Calculated properties

formula  space group  theory  cell volume per atom [Å³ per atom]  experimental value
Y₂GeNbN₅  Cmc2₁, No. 36  DFT (r2SCAN)  12.1  -
V₄Cu₃AgO₁₂  Im3̄, No. 204  DFT (r2SCAN)  9.5  volume = 9.64 Å³/atom (300 K, diffraction)
Nb₂Ba₂O₇  Cmc2₁, No. 36  DFT (r2SCAN)  15.0  -
GaNi₂SbO₆  R3, No. 146  r2SCAN+U  10.3  -